When trigonal ordered Cd₀.₇₅Mg₀.₂₅Se₀.₇₅Te₀.₂₅ (P3m1) is calculated with r²SCAN (remark: without LO-TO splitting), the highest Γ-point phonon frequency is 305 cm^-1.
When cubic TiSi₃Ge₄ (P4̄3m) is calculated with GGA-PBE (remark: without LO-TO splitting), the highest Γ-point phonon frequency is 357 cm^-1.
When an isolated sheet of BiSbSeTe₂ (+1% biaxial strain in its plane) is calculated with PET-MAD-S 1.6 (machine-learned potential) (remark: without LO-TO splitting), the highest Γ-point phonon frequency is 187 cm^-1.
When hexagonal ordered ZnS₀.₅Se₀.₅ (P6₃mc) (+3% biaxial strain in the (0001) plane, other dimensions held) is calculated with GGA-PBE (remark: without LO-TO splitting), the highest Γ-point phonon frequency is 302 cm^-1.
When wurtzite BP (P6₃mc) (+1% biaxial strain in the (0001) plane) is calculated with PET-OMat-S (machine-learned potential) (remark: without LO-TO splitting), the highest Γ-point phonon frequency is 782 cm^-1. Experiment gives unstrained BP (zinc blende, F-43m) a highest zone-centre phonon of 794 cm⁻¹ (300 K, Raman scattering).
When orthorhombic CsAuTe (Pmma) is calculated with GGA-PBEsol (remark: without LO-TO splitting), the highest Γ-point phonon frequency is 201 cm^-1.
We ran GGA-PBE on tetragonal Co₂IrSi₆ (I4/mmm) (remark: without LO-TO splitting) and found that its highest Γ-point phonon frequency is 395 cm^-1.
When LuBiAl2O6 (P4/mmm) is calculated with MACE-MPA-0 (machine-learned potential) (remark: without LO-TO splitting), the highest Γ-point phonon frequency is 818 cm^-1.
We ran GGA-PBEsol on hexagonal VN (P6₃/mmc) (-0.5% biaxial strain in the (0001) plane) (remark: without LO-TO splitting) and found that its highest Γ-point phonon frequency is 723 cm^-1.
When tetragonal CoCu₂ (I4/mmm) is calculated with MACE-MPA-0 (machine-learned potential) (remark: without LO-TO splitting), the highest Γ-point phonon frequency is 207 cm^-1.
We ran LDA on hexagonal B₂NAs (P6̄m2) (on the lattice of B2NP) (remark: without LO-TO splitting) and found that its highest Γ-point phonon frequency is 1375 cm^-1.
When orthorhombic Pb₃Si₅ (Amm2) is calculated with PET-OMAD-S (machine-learned potential) (remark: without LO-TO splitting), the highest Γ-point phonon frequency is 430 cm^-1.
When an isolated sheet of BAs is calculated with r2SCAN+D3(BJ) (remark: without LO-TO splitting), the highest Γ-point phonon frequency is 844 cm^-1.
When PdReS4 (P2/m) is calculated with LDA (remark: without LO-TO splitting), the highest Γ-point phonon frequency is 393 cm^-1.
We ran MACE-MPA-0 (machine-learned potential) on Ag4Bi3Sb (P-6m2) (remark: without LO-TO splitting) and found that its highest Γ-point phonon frequency is 150 cm^-1.
When rock-salt ScN (Fm-3m) is calculated with SevenNet-0 (machine-learned potential) (remark: without LO-TO splitting), the highest Γ-point phonon frequency is 217 cm^-1. As measured, ScN (Fm-3m) has a highest zone-centre phonon of 340.7 cm⁻¹ (film, spectroscopic ellipsometry).
When HgZnTe2 (P3m1) (+0.5% uniaxial strain along [0001]) is calculated with GGA-PBEsol (remark: without LO-TO splitting), the highest Γ-point phonon frequency is 171 cm^-1.
We ran MACE-MPA-0+D3(BJ) (machine-learned potential) on tetragonal BaSrOTe (P4/mmm) (remark: without LO-TO splitting) and found that its highest Γ-point phonon frequency is 181 cm^-1.
When In4Se3S (P3m1) is calculated with SevenNet-0+D3(BJ) (machine-learned potential) (remark: without LO-TO splitting), the highest Γ-point phonon frequency is 263 cm^-1.
When rhombohedral ordered MgSe₀.₅Te₀.₅ (R3m) is calculated with SevenNet-l3i5 (machine-learned potential) (remark: without LO-TO splitting), the highest Γ-point phonon frequency is 277 cm^-1.
We ran PET-MAD-S 1.6 (machine-learned potential) on Cd4ZnTe5 (R3m) (remark: without LO-TO splitting) and found that its highest Γ-point phonon frequency is 186 cm^-1.
When B2NP (R3m) is calculated with PET-OMat-S (machine-learned potential) (remark: without LO-TO splitting), the highest Γ-point phonon frequency is 986 cm^-1.
When orthorhombic B₄NP₂As (Amm2) is calculated with GGA-PBEsol (remark: without LO-TO splitting), the highest Γ-point phonon frequency is 909 cm^-1.
We ran r²SCAN on NiSnC (F-43m) (remark: without LO-TO splitting) and found that its highest Γ-point phonon frequency is 249 cm^-1.
We ran GFN1-xTB (tight binding) on hexagonal-diamond Ge (P6₃/mmc) (+2.4% uniaxial strain along [11-20]) (remark: without LO-TO splitting) and found that its highest Γ-point phonon frequency is 229 cm^-1. Experiment gives unstrained Ge (4-layer polytype, P63/mmc) a highest zone-centre phonon of 299 cm⁻¹ (powder, Raman).
When tetragonal ordered AlAs₀.₅Sb₀.₅ (P4̄m2) is calculated with PBE+D3 (remark: without LO-TO splitting), the highest Γ-point phonon frequency is 354 cm^-1.
When trigonal Pt₂Cu₃ (P3̄m1) is calculated with r²SCAN (remark: without LO-TO splitting), the highest Γ-point phonon frequency is 252 cm^-1.
We ran r2SCAN+D3(BJ) on InAl3Sb2As2 (Amm2) (remark: without LO-TO splitting) and found that its highest Γ-point phonon frequency is 351 cm^-1.
We ran PET-OMat-S (machine-learned potential) on tetragonal Ge₃SSeTe (I4mm) (remark: without LO-TO splitting) and found that its highest Γ-point phonon frequency is 240 cm^-1.
We ran Stillinger-Weber (force field) on CdZnSe2 (R3m) (+1% biaxial strain in the (0001) plane) (remark: without LO-TO splitting) and found that its highest Γ-point phonon frequency is 314 cm^-1.
We ran GGA-PBEsol on hexagonal CsCdBr₃ (P6₃/mmc) (remark: without LO-TO splitting) and found that its highest Γ-point phonon frequency is 181 cm^-1.
We ran GGA-PBEsol on monoclinic TlGeBrI₂ (Cm) (remark: without LO-TO splitting) and found that its highest Γ-point phonon frequency is 140 cm^-1.